1. Y3Mg2In [P4/mmm]: HSE electronic density of states near the Fermi level (within about 0.2 eV) 0.674 states/eV per atom
2. K$_2$MnCl$_4$Br$_2$ [I4/mmm], ε$_{biax}$ = +2.4% in the (001) plane, all other strains zero: DD-r²SCANH maximum site-projected spin moment 3.558 μB
3. BaNiCu$_2$ [R3m]: r²SCAN electronic density of states near the Fermi level (within about 0.2 eV) 0.547 states/eV per atom, mean Fermi velocity ⟨v$_F$⟩ 4.953 10⁵ m/s
4. Sc6SnSi2Te3 [C2/m]: GGA-PBEsol (remark: doubtful: it relaxed to a cell whose proportions differ from the given one's by over 8%) bulk modulus B 71 GPa
5. As$_2$Te$_2$Se [P2$_1$/m]: rev-vdW-DF2 (remark: doubtful) electronic density of states near the Fermi level (within about 0.2 eV) 0.302 states/eV per atom
6. Ba$_2$SrAu [Amm2]: GGA-PBEsol formation energy from the elements -0.32 eV per atom
7. Cr$_3$W$_5$ [Im$\bar{3}$m]: GGA-PBEsol lowest optical phonon frequency at Γ (imaginary shown as negative) 109.3 cm⁻¹
8. calcium hexafluorozirconate [Cmme]: r²SCAN density ρ 3.979 g cm⁻³, average nearest-neighbor distance 2.108 angstrom, a-axis lattice constant 7.502 angstrom, b-axis length 10.55 angstrom, lattice constant c 5.172 angstrom, average distance from the Ca site to its 10 nearest neighbors 2.553 angstrom
9. silver aluminium sulfide [P3m1], ε$_{biax}$ = -2.4% in the (11$\bar{2}$0) plane, all other strains zero: HSE12 calculated bandgap energy 3.13 eV; vs experiment: unstrained AgAlS2 (I-42d): band gap = 3.13 eV (single crystal, room-temperature gap)
10. ZrTi$_2$InC [P4/mmm]: GGA-PBEsol cell volume per atom 16.1 Å³/atom
11. Mo$_2$RuNi [Cmmm]: BLYP formation energy from the elements 0.01 eV per atom
12. TaWCu$_2$ [Pm]: HSE electronic density of states near the Fermi level (within about 0.2 eV) 0.425 states/eV per atom, mean Fermi velocity ⟨v$_F$⟩ 4.626 10⁵ m/s, Voigt–Reuss–Hill shear modulus 48.33 GPa, VRH-averaged elastic modulus E 133.9 GPa, ν$_{VRH}$ 0.386, v$_L$ (polycrystal) 4.280 km/s
13. CaCu2Sn2 [C2/m]: r²SCAN cell volume per atom 21.1 Å³/atom
14. SrMg$_3$Pd$_2$ [P6/mmm]: GGA-PBEsol calculated bandgap energy 0.00 eV
15. NiPtSn$_2$ [P$\bar{3}$m1], in the NiPtBi$_2$ lattice: SevenNet-0 (machine-learned potential) (remark: without LO-TO splitting) ω$_{max}$(Γ) 131 cm⁻¹
16. HfAuLi$_2$ [F$\bar{4}$3m]: SevenNet-l3i5 (machine-learned potential) bulk modulus B 82 GPa
17. Zn$_2$HgAsI$_3$ [Pm], (010)-plane biaxial strain: +0.8%: GGA-PBEsol strain energy E$_s$ 0.455 meV atom⁻¹, mean in-plane stress σ$_∥$ (positive = tensile) 0.268 GPa
18. Zr$_2$V$_3$Ir [R$\bar{3}$m]: GGA-PBEsol c$_{33}$ 302.4 GPa, c$_{44}$ 77.85 GPa, isotropically averaged Drude plasma energy 3.215 eV, intraband plasma energy for polarisation parallel to the basal plane 3.122 eV, unscreened plasma frequency along c 3.392 eV, directionally averaged resistivity–mean free path product 17.92 10⁻¹⁶ Ω m²
19. Li$_2$InGaO$_4$ [I$\bar{4}$], at a pressure of 3 GPa: GGA-PBEsol cell volume per atom 11.4 Å³/atom
20. TiRhAs [F$\bar{4}$3m]: r²SCAN cell volume per atom 16.8 Å³/atom; vs experiment: TiRhAs (Pnma): volume = 14.88 Å³/atom (diffraction)
21. TaNb$_2$Cu$_6$In$_3$ [Cmmm]: r²SCAN electronic density of states near the Fermi level (within about 0.4 eV) 0.455 states/eV per atom
22. HgBiOSe [C2]: r²SCAN formation energy from the elements -0.70 eV per atom
23. In$_3$Al$_2$P$_5$ [I$\bar{4}$m2]: HSE calculated smallest valence-to-conduction band gap at the same k-point 2.078 eV; vs experiment: In3Al2P5 (alloy, P63mc): band gap = 2.23 eV (nanostructure, 300 K, photoluminescence)
24. MgLaRh$_4$ [F$\bar{4}$3m]: GGA-PBEsol isotropically averaged Drude plasma energy 3.953 eV, directionally averaged resistivity–mean free path product 12.12 10⁻¹⁶ Ω m², ν$_{VRH}$ 0.368, v$_L$ (polycrystal) 4.873 km/s, aggregate shear-wave velocity V$_S$ 2.225 km/s, Debye temperature (elastic) 289.3 K
25. HgInPSe [R3m]: TM cell volume per atom 27.1 Å³/atom
26. lithium indium selenide [P$\bar{4}$m2]: HSE calculated bandgap energy 2.20 eV; vs experiment: LiInSe2 (Pna21): band gap = 2.85 eV
27. Zr$_3$Ge [Pm$\bar{3}$m], in the Ti$_3$Ge lattice: GGA-PBEsol electronic density of states near the Fermi level (within about 0.2 eV) 0.997 states/eV per atom, mean Fermi velocity ⟨v$_F$⟩ 4.326 10⁵ m/s, isotropically averaged Drude plasma energy 6.432 eV, directionally averaged resistivity–mean free path product 6.167 10⁻¹⁶ Ω m²
28. Sn$_3$Ge$_2$ [R3m]: r²SCAN+D3(BJ)-ATM formation energy from the elements 0.05 eV per atom
29. L21 CrCo$_2$Al, (001)-plane biaxial strain: +2%: GGA-PBEsol electronic density of states near the Fermi level (within about 0.2 eV) 1.001 states/eV per atom, mean Fermi velocity ⟨v$_F$⟩ 1.252 10⁵ m/s, spin polarisation near the Fermi level 99.18 %, maximum site-projected spin moment 1.504 μB, strain energy E$_s$ 6.456 meV atom⁻¹, mean in-plane stress σ$_∥$ (positive = tensile) 4.453 GPa
30. CaPd$_2$PGe [I4mm]: GGA-PBEsol electron-phonon resistivity at 300 K 29.9 μΩ cm
31. CuAl$_3$ [P2/c]: LAK electronic density of states near the Fermi level (within about 0.2 eV) 0.328 states/eV per atom
32. MoN$_2$F$_4$ [P$\bar{1}$], at a pressure of 1 GPa: r²SCAN+rVV10 a-axis lattice constant 3.255 angstrom, b-axis length 4.371 angstrom, lattice constant c 7.286 angstrom, density ρ 3.232 g cm⁻³, average nearest-neighbor distance 1.685 angstrom, minimum first-shell distance around N 1.093 angstrom